* orthorhombic CsGeB3O7 in Pna21, #33: B3LYP theoretical VBM–CBM gap 6.70 eV; vs lab value: band gap = 5.76 eV
* monoclinic MnB4 in P21/c, #14: optB88-vdW formation energy -0.28 eV atom⁻¹
* iseite (Mn2Mo3O8): DFT (PBEsol) average volume per atom 11.1 Å³ per atom; vs lab value: volume = 11.50 Å³/atom (diffraction)
* sylvanite (AgAuTe4): revTPSS single-crystal elastic constant C33 87.4 GPa, single-crystal elastic constant C44 15.8 GPa, single-crystal elastic constant C66 32.0 GPa
* Mn2O3 in Pbca: DFT (PBEsol) average volume per atom 10.3 Å³ per atom; vs lab value: volume = 10.44 Å³/atom (diffraction)
* half-Heusler HfPtSn: r²SCAN+D4 formation energy -1.08 eV atom⁻¹
* tetragonal Cs2PdSe8 in I41/acd, #142: r²SCAN+D3 lattice parameter along the a axis 15.048 Å, unit-cell parameter c 12.881 Å
* seligmannite (PbCuAsS3): vdW-DF2 lattice parameter along the a axis 7.948 Å, b 8.550 Å, unit-cell parameter c 9.301 Å; vs lab value: a = 7.634, b = 8.076, c = 8.737 Å (diffraction, on the paper's own axes)
* orthorhombic Bi2I4O13 in P212121, #19: r²SCAN+D3 theoretical direct band gap 3.52 eV
* cubic CdSe in F-43m, #216: r2SCAN meta-GGA formation energy -0.77 eV atom⁻¹; vs lab value: CdSe (α, P63mc): formation enthalpy = -147.1 kJ/mol, or -0.7623 eV/atom (298.15 K, third-law evaluation, Knudsen effusion vapour pressure)
* wurtzite-derived BeSiN2: HSE06+D3 average volume per atom 8.1 Å³ per atom; vs lab value: volume = 8.36 Å³/atom (diffraction)
* δ-NaAsSe2: DFT (PBEsol) formation energy -0.51 eV atom⁻¹
* monoclinic Hg2SO4 in P2/c, #13: optB88-vdW lattice parameter along the a axis 6.330 Å, b 4.465 Å, unit-cell parameter c 8.529 Å, angle β between lattice vectors a and c 92.64 degrees; vs lab value: a = 6.277, b = 4.429, c = 8.36 Å (single crystal, 295 K, single-crystal X-ray diffraction, on the paper's own axes)
* orthorhombic BeBr2 in Ibam, #72: HSEsol average volume per atom 29.9 Å³ per atom; vs lab value: volume = 26.77 Å³/atom (diffraction)
* monoclinic TlGaSe2 in C2/c: PBE+D3 (remark: D3 may have made this false; it relaxed far from the starting structure) average volume per atom 28.6 Å³ per atom; vs lab value: volume = 28.00 Å³/atom (diffraction)
* bunsenite (NiO), based on the r²SCAN + U crystal structure: r²SCANh theoretical direct band gap 4.37 eV; vs lab value: NiO (R-3m): band gap = 4.0 eV (powder, O K-edge x-ray emission and absorption)
* antifluorite Na2Se: revPBE+D3 average volume per atom 24.8 Å³ per atom; vs lab value: volume = 26.31 Å³/atom (diffraction)
* dolomite CaMg(CO3)2 in R-3, on the r2SCAN structure: RPA formation energy -2.35 eV atom⁻¹; vs lab value: formation enthalpy = -2326.3 kJ/mol, or -2.411 eV/atom (298.15 K)
* thenardite-type Cd2SiO4: revPBE lattice parameter along the a axis 6.182 Å, b 10.144 Å, unit-cell parameter c 11.979 Å; vs lab value: a = 6.011 Å (single crystal, single-crystal X-ray diffraction, on the paper's own axes)
* TlInP2Se6 in P-1: HSE06 hybrid DFT (remark: it relaxed far from the starting structure) theoretical VBM–CBM gap 2.39 eV
* tetragonal ErAu2 in I4/mmm, #139: r2SCAN meta-GGA lattice parameter along the a axis 3.686 Å, unit-cell parameter c 8.933 Å; vs lab value: a = 3.665, c = 8.932 Å (CaC2 type)
* L12 UAl3: vdW-DF2 average volume per atom 21.0 Å³ per atom; vs lab value: volume = 19.23 Å³/atom (diffraction)
* tetragonal Ta5Ge3 in I4/mcm, #140: HSE06 hybrid DFT formation energy -0.50 eV atom⁻¹
* monoclinic TaPt3 in P21/m, #11: HSEsol average volume per atom 15.2 Å³ per atom; vs lab value: volume = 15.35 Å³/atom (diffraction)